Task: estimate the r²SCAN+D4 result for monoclinic Ga<sub>2</sub>In<sub>2</sub>Se<sub>5</sub>Te in Cm.
Answer: volume 27 Å³ per atom

Q: What does SevenNet-0 (machine-learned potential) give for CaNi2 in P63/mmc?
A: The volume is 16 Å³ per atom.

Task: estimate the SevenNet-0 (machine-learned potential) result for tetragonal CoMo<sub>2</sub>Nb<sub>3</sub> in P4/mmm.
Answer: volume 16 Å³ per atom

Q: What does DFT (PBEsol) give for Ti3Mo2Co in P4/mmm?
A: The volume is 14 Å³ per atom.

Task: estimate the r2SCAN meta-GGA result for BaNCOI in Pnma.
Answer: volume 24 Å³ per atom
Measurements on BaNCOI (Pnma) find a volume of 23.53 Å³/atom (298 K, diffraction).

Task: estimate the DFT (PBEsol) result for In2Al3As5 in Cm.
Answer: volume 25 Å³ per atom

Task: estimate the HSE06 hybrid DFT result for monoclinic NbTi<sub>5</sub> in P2/m.
Answer: volume 17 Å³ per atom

Task: estimate the MACE-MPA-0 (machine-learned potential) result for orthorhombic RuNi<sub>3</sub>Sr<sub>2</sub>Ge<sub>4</sub> in C222.
Answer: volume 19 Å³ per atom

Task: estimate the PET-OMat-S (machine-learned potential) result for rhombohedral Al<sub>2</sub>In<sub>3</sub>Sb<sub>5</sub> in R3m.
Answer: volume 34 Å³ per atom

Task: estimate the r2SCAN meta-GGA result for InGa4BAs6 in Pm.
Answer: volume 22 Å³ per atom

Task: estimate the PET-OMat-S (machine-learned potential) result for CsCl-type neptunium monotelluride.
Answer: volume 27 Å³ per atom

Task: estimate the DFT (PBEsol) result for hexagonal AgLi<sub>4</sub>Lu in P6/mmm.
Answer: volume 19 Å³ per atom